First-principles data

1. Hf3V3C5N (space group P4/mmm): r2SCAN+D3(BJ) density of states within about 0.4 eV of the Fermi level 0.421 states/eV per atom, largest spin moment on one atom 1.355 μB
2. Ba2MgCdAu4Zn2 (space group C222): vdW-DF density of states within about 0.4 eV of the Fermi level 0.451 states/eV per atom, energy of mixing from BaMgAu2Zn and BaCdAu2Zn in the I-4m2 structure -3.691 meV/atom
3. V8NiPd (space group Cmmm): SCAN+rVV10 density of states within about 0.4 eV of the Fermi level 1.233 states/eV per atom
4. SnSb3 (space group Pmm2): r2SCAN+SOC density of states within about 0.4 eV of the Fermi level 0.414 states/eV per atom
5. manganese diboride (MnB2) (space group P63/mmc), in the unit cell of WB2: AM05 density of states within about 0.4 eV of the Fermi level 0.601 states/eV per atom, spin polarisation near the Fermi level 36.86 %, largest spin moment on one atom 2.141 μB; vs experimental value: unstrained MnB2 (P6/mmm): ordered moment = 2.6 μB (for Mn, by neutron diffraction)
6. Pb2GeSi9 (space group P3m1): hybrid DFT (HSE06) density of states within about 0.4 eV of the Fermi level 0.124 states/eV per atom, shear modulus (Hill average) 44.63 GPa, Young's modulus (Hill average) 111.9 GPa, elastic constant C11 136.9 GPa, elastic constant C12 52.69 GPa, elastic constant C13 33.21 GPa
7. Sc2FePd (space group P4/mmm): hybrid DFT (HSE06) density of states within about 0.4 eV of the Fermi level 0.202 states/eV per atom, highest zone-centre vibration of the computed cell 337.4 cm⁻¹
8. AlB2-type HfB2 (space group P6/mmm): HSEsol+SOC density of states within about 0.4 eV of the Fermi level 0.083 states/eV per atom